First-principles data

formula & space group & case & functional & result & measured \\
\hline
rhombohedral Ni$_4$PdCo$_2$ & R$\bar{3}$m, #166 & - & PET-OMat-S (machine-learned potential) & E$_f$ 0.06 eV atom⁻¹ & - \\
trigonal AlGa$_2$P$_3$ & P3m1, #156 & +2% biaxial strain in the (0001) plane & CHGNet 0.3.0 (machine-learned potential) & strain energy per atom 5.080 meV/atom; mean in-plane normal stress in the tension-positive convention 1.809 GPa & - \\
hexagonal hafnium disulfide & P6$_3$mc, #186 & - & rev-vdW-DF2 & theoretical bandgap 1.08 eV & HfS2 (P-3m1): band gap = 2.02 eV (300 K, transmittance and thermoreflectance) \\
tin selenide & - & 2D sheet & HSE06@PBE & IP 4.30 eV & - \\